Computed values

When Br4CsFe in P4/mmm, tetragonal is calculated with r²SCAN, the formation energy is -1.21 eV atom⁻¹.

We ran r²SCAN on HfTi7Si7Ge in Pm (+4.5% biaxial strain in the (001) plane) and found that its longest Ge bond length in the first coordination shell is 2.854 angstrom and its strain component in the direction normal to (001) is -2.342 %.

When FeGaLa2O6 in P4/mmm, tetragonal is calculated with r²SCAN (remark: doubtful), the highest spin moment of any atom is 3.598 μ_B.

We ran rev-vdW-DF2 on ordered W0.5Mo0.5Te2 in P-3m1, trigonal (under biaxial strain of +1% in the (0001) plane) and found that its cell volume per atom is 25.8 Å3/atom.

We ran MACE-MPA-0 (machine-learned potential) on HgCdSSe in P3m1 and found that its wavenumber of the lowest-lying optical phonon at the Brillouin zone centre (negative if imaginary) is 28.66 cm⁻¹.

When AsCu3Se4 in I-42m, tetragonal (under biaxial strain of -1% in the (001) plane) is calculated with r²SCAN, the unit-cell edge length a is 5.510 angstrom, the c is 11.20 angstrom, the crystal density is 5.680 g cm⁻³, the mean NN distance is 2.388 angstrom, the shortest bond length from Cu to its first coordination sphere is 2.376 angstrom and the longest Cu bond length in the first coordination shell is 2.397 angstrom. When unstrained AsCu3Se4 (I-42m) is measured, a = 5.57, c = 10.957 Å (298 K) and the density is 5.61 g/cm³.

We ran revPBE on IrAl2 in P4/mmm (+1.5% uniaxial strain along [110], other dimensions held) and found that its near-Fermi-level density of states (DOS, window half-width ≈ 0.2 eV) is 0.321 states/eV per atom and its ⟨vF⟩ is 8.452 10⁵ m/s.

When O4SiZn2 phase II ((001) in-plane biaxial strain of +1.5%, no out-of-plane cell relaxation) is calculated with mBJ, the CBM effective mass is 0.43 m0.

When KNbO3 in P4mm (-2.25% uniaxial strain along [110]) is calculated with r2SCAN+D3(BJ)-ATM, the wavenumber of the lowest-lying optical phonon at the Brillouin zone centre (negative if imaginary) is -26.08 cm⁻¹, the orientationally averaged electronic relative permittivity εr,∞ is 5.015 and the isotropically averaged refractive index n(λ → ∞) is 2.239. Experimentally, unstrained KNbO3 (Amm2) has an electronic permittivity of 4.69 and a refractive index of 2.33 (at 633 nm).

We ran PBEsol on orthorhombic NiSiTi (at 6 GPa) and found that its cell volume per atom is 12.4 Å3/atom. Measurements on NiSiTi (Pnma) at ambient pressure find a volume of 13.19 Å³/atom (diffraction).

When Mn5Pd in P-3m1, trigonal is calculated with r²SCAN, the calculated energy band gap is 0.00 eV.

We ran TPSS on CHfMo2N2 in P3m1, trigonal and found that its calculated energy band gap is 0.00 eV.

When vacancy-ordered double perovskite Cs2I6Te (-1% strain applied along the [111] axis) is calculated with PBEsol, the strain-induced change in total energy is 0.277 meV atom⁻¹ and the uniaxial stress (tension positive) is -0.197 GPa.

We ran PBEsol on NaAg2 in Fd-3m (remark: without LO-TO splitting) and found that its highest-frequency Γ mode without LO–TO splitting is 221 cm⁻¹.

We ran PET-OMAD-S (machine-learned potential) on CGeN8Si4 in R3m, rhombohedral and found that its wavenumber of the lowest-lying optical phonon at the Brillouin zone centre (negative if imaginary) is 161.8 cm⁻¹.

When AuPdSn8 in C222, orthorhombic is calculated with PBE (remark: doubtful: it includes the strain energy of another functional's geometry), the formation energy is -0.14 eV atom⁻¹.